[GFN1-xTB (tight binding)] NiCoSi₄ (space group R-3m, rhombohedral), +1% biaxial strain parallel to (10-10): cell volume per atom = 14.3 Å^3/atom
[rev-vdW-DF2] HfPtSi (space group F-43m): cell volume per atom = 18.7 Å^3/atom [experiment: HfPtSi (Pnma): volume 15.91 Å³/atom (diffraction)]
[GGA-PBEsol] V₆BC₃ (space group Amm2, orthorhombic): cell volume per atom = 9.1 Å^3/atom
[PET-OMat-S (machine-learned potential)] NiCo₂Si₆ (space group Fmmm, orthorhombic): cell volume per atom = 12.9 Å^3/atom